Calculated properties

| Compound | Space group | System | Theory | Remark | Result | experiment |
|---|---|---|---|---|---|---|
| CaPt3 | Pm-3m | - | r²SCAN | - | ρ 15.43 g/cm3; cohesive energy Ec 5.41 eV/atom; DOS at EF 1.003 per eV per atom | - |
| KAgF2 | I4_1/amd | - | HSE06 | - | calculated band gap 3.4 eV | - |
| Li4BaTe3 | P4/mmm | - | r²SCAN | without LO-TO splitting | highest optical phonon frequency at Γ 387 cm-1 | - |
| NaZnP | P4/nmm | - | PBE | - | magnetic moment per atom 0.0 μ_B/atom | - |
| Na2HfSe3 | C2/m | - | HSE06 | - | E_f -1.5 eV/atom | - |
| ZrOsP | P-62m | no spin | PBE | - | E_f -0.9 eV/atom | - |
| ordered ThSe0.5S1.5 | Pmc2_1 | - | rev-vdW-DF2 | - | calculated band gap 0.6 eV | - |
| TiNi2Be3 | P6/mmm | - | r²SCAN | - | ρ 5.17 g/cm3; E_compound − E_competing phases 55 meV atom⁻¹; cohesive energy Ec 4.64 eV/atom; DOS at EF 0.50 per eV per atom | - |
| TlFe(SeO4)2 | P-3 | - | r²SCAN | - | maximum local magnetic moment 3.96 μ_B; saturation magnetic polarisation Js 0.00 T; E(lowest non-FM order) − E(FM) -3 meV per magnetic atom | - |
| ordered Sr0.5Ca0.5N | C2/m | - | r²SCAN | - | shear modulus μ 34 GPa; Young's modulus of elasticity 84 GPa | - |
| Tl3BiTe3 | R3c | - | r²SCAN+rVV10 | - | cell volume per atom 34 Å³/atom | - |
| Co3Sb2O6 | I-43m | - | r²SCAN+U | - | calculated minimum direct energy gap 2.58 eV | - |
| SrZnSbH | P4/nmm | - | r²SCAN | - | magnetic moment per atom 0.0 μ_B/atom | - |
| Sc2CoCuSn2 | P3m1 | - | r²SCAN | - | current spin polarization along the optimal direction 0.0 %; maximum altermagnetic spin splitting 0.00 eV; mean altermagnetic band splitting 0.000 eV | - |
| barium nitride hydride | R-3m | - | GW (G0W0@HSE06) | - | calculated band gap 2.4 eV | - |
| MnCuGa | Cmcm | - | r²SCAN | - | magnetic moment per atom 0.0 μ_B/atom | - |
| Rb2CuInCl6 | Fm-3m | - | DD-RSH-CAM with spin-orbit coupling | - | calculated band gap 3.0 eV | - |
| Ti2CAs | P63/mmc | - | r²SCAN | - | magnetic moment per atom 0.0 μ_B/atom | - |
| Mg5(OH)10·18H2O | P1 | - | r²SCAN+rVV10 | - | E_f -1.3 eV/atom | - |
| Y4Zr3O12 | P-1 | - | PBE | - | ρ 5.33 g/cm3; E_compound − E_competing phases -29 meV atom⁻¹; cohesive energy Ec 7.37 eV/atom | - |
| thortveitite (Sc2Si2O7) | C2/m | - | HSE06 | - | cell volume per atom 11 Å³/atom | volume 11.47 Å³/atom (diffraction) |
| Ba2MgZn3Bi4 | P-4m2 | - | PBE | - | E_f -0.4 eV/atom | - |
| Li2NiPtO4 | Imma | - | r²SCAN+U | - | ρ 7.33 g/cm3; E_compound − E_competing phases 26 meV atom⁻¹ | - |
| MoAl4 | C2 | - | r²SCAN | - | E_f -0.3 eV/atom | - |
| K2FeAuCl6 | P21/c | - | r²SCAN+rVV10 | - | ρ 3.53 g/cm3; E_compound − E_competing phases 54 meV atom⁻¹; cohesive energy Ec 3.29 eV/atom | - |
| sodium zinc antimonide | P4/nmm | - | HSE06 | - | calculated minimum direct energy gap 0.06 eV | - |
| SrCaMn2P4 | Amm2 | - | r²SCAN | - | cell volume per atom 21 Å³/atom | - |
| Na5MgSiAs | P-3m1 | - | PBE | - | cell volume per atom 25 Å³/atom | - |
| BaFe2O3 | Immm | element: Fe | PET-OMat, harmonic (on a structure that the potential relaxed and DFT didn't) | - | lowest zone-center optical phonon frequency (MLIP, imaginary shown as negative) -91 cm-1; ML-potential frequency of the top Gamma-point phonon excluding the LO shift 508 cm-1; lowest cell-doubling zone-boundary phonon frequency (MLIP, imaginary modes shown as negative) -62 cm-1; most negative phonon frequency (MLIP, 0 if no imaginary modes) -91 cm-1; MLIP maximum phonon frequency 572 cm-1 | - |
| MgMoN2 | P63/mmc | - | r²SCAN | - | shear modulus μ 188 GPa; Young's modulus of elasticity 453 GPa | - |
| NaMnF4 | C2/m | - | r²SCAN | the magnetic order is undecided | maximum local magnetic moment 3.21 μ_B; saturation magnetic polarisation Js 0.60 T; E(lowest non-FM order) − E(FM) 0.0 meV per magnetic atom | NaMnF4 (P21/c): ordered moment 3.52 μB (for Mn, 4 K, neutron powder diffraction) |
| BaMn2Ge2 | I4/mmm | - | r²SCAN | - | cell volume per atom 22 Å³/atom | - |